First-principles data

rock-salt GeSe, (001) plane strained biaxially by +3%, remaining dimensions unchanged by GGA-PBEsol => mean distance to the nearest neighbour 2.779 Å, shortest distance from Se to its first shell of neighbours 2.779 Å, longest distance from Se to its first shell of neighbours 2.862 Å
trigonal LiNbO3 by AM05 => hole mass (harmonic mean over directions) 1.911 m_e
MnGaTe2I in P2/m by GGA-PBEsol (remark: doubtful: it relaxed to a cell whose proportions differ from the given one's by over 8%) => energy of formation 0.0 eV per atom
NiAs-type MoN, under 7.5 GPa pressure by r2SCAN+rVV10 => volume 10 Å³ per atom [measured: MoN (P63mc) at ambient pressure: volume = 10.01 Å³/atom (diffraction)]
Sn2GeSi3N8 in Pm, +2.25% biaxial strain in the (001) plane, other dimensions held by revPBE+D3(BJ) => hole mass (harmonic mean over directions) 1.933 m_e
SnSiO4 in Cmmm, +0.5% uniaxial strain along [001] by r²SCAN => calculated smallest direct gap 2.559 eV
ordered W0.5Mo0.5S2 in R3m by PBE+D3(BJ) => hole mass (harmonic mean over directions) 0.658 m_e
CuFeSe2 in P3m1 by GGA-PBE => energy of formation -0.1 eV per atom
TaWSe4, nanosheet by PW91 => density of states within about 0.2 eV of the Fermi level 0.513 states/eV per atom
Ag9InSnBi in P3m1 by r²SCAN (remark: doubtful: it includes the strain energy of another functional's geometry) => energy of formation 0.0 eV per atom
Li4PH in I41/a by PBE+D3 => bulk modulus 34 GPa
Mg2H2SnO5 in Imm2 by GGA-PBEsol => density 2.986 g/cm³, mean distance to the nearest neighbour 1.613 Å, lattice constant a 9.256 Å, lattice constant b 10.97 Å, lattice constant c 5.460 Å, mean distance from the Sn site to its 4 nearest neighbours 1.956 Å
NbWS3Te in P3m1 by r²SCAN => density of states within about 0.2 eV of the Fermi level 0.453 states/eV per atom
K2MnCoF6 in P4/mmm by GGA-PBEsol (remark: not the ground state) => energy of formation -2.3 eV per atom
Nb2S5 in I4/mmm, at 7.5 GPa by GGA-PBEsol => volume 23 Å³ per atom
ordered MgSn0.25Ge0.25Si0.5O3 in P1 by rSCAN (remark: doubtful) => hole mass (harmonic mean over directions) 4.157 m_e
NiCu5 in C2/m by LDA => density of states within about 0.2 eV of the Fermi level 0.396 states/eV per atom
Fe3B in Cmcm, at the lattice parameters of Re3B by GGA-PBE => density of states within about 0.2 eV of the Fermi level 0.678 states/eV per atom, spin polarisation near the Fermi level -42.55 %, largest spin moment on one atom 2.754 μB
Na3BaLuSe4 in P-43m, +0.5% uniaxial deformation along [001] by GGA-PBEsol => mean electron mass 0.30 electron masses
Li3SbNi2O6 in C2/m, C2/m ordering, 56% unlike pairs by LDA+U => largest spin moment on one atom 1.659 μB [measured: Li3SbNi2O6 (C2/m): ordered moment = 1.62 μB (for Ni, low-temperature neutron powder diffraction)]
Na3Fe3PtO8 in R-3m, at the lattice parameters of Na3Fe3NiO8 by GGA-PBE => largest spin moment on one atom 3.898 μB
NbMoCN in P3m1 by GGA-PBE => energy of formation -0.4 eV per atom
CsRbNaScF6 in P4/nmm by GGA-PBEsol => volume 16 Å³ per atom
InGa2P3 in I-4m2, +2.25% biaxial strain in the (110) plane by GGA-PBEsol => calculated smallest direct gap 0.873 eV